Calculated properties

[r2SCAN] tetragonal InAl3Ru4La2B2 (I4mm): mean atomic volume = 17.3 A^3/atom
[r2SCAN] Sc2GaTe (Cmcm): mean atomic volume = 22.6 A^3/atom
[r²SCAN+D3(BJ)-ATM] hexagonal LuKO2 (P6_3/mmc): mean atomic volume = 15.1 A^3/atom
[r2SCAN] tetragonal OsMnV2 (P4/mmm): mean atomic volume = 12.6 A^3/atom
[r2SCAN] orthorhombic CuRu5Mo2 (Amm2): mean atomic volume = 13.7 A^3/atom
[HISS] full-Heusler SnNi2Hf: mean atomic volume = 14.9 A^3/atom [lab value: volume 15.19 Å³/atom (diffraction)]
[r2SCAN] monoclinic CdPb2SeTe2 (C2/m): mean atomic volume = 31.2 A^3/atom
[PET-MAD-S 1.6 (machine-learned potential)] cubic RhTlFr2F6 (Fm-3m): mean atomic volume = 20.1 A^3/atom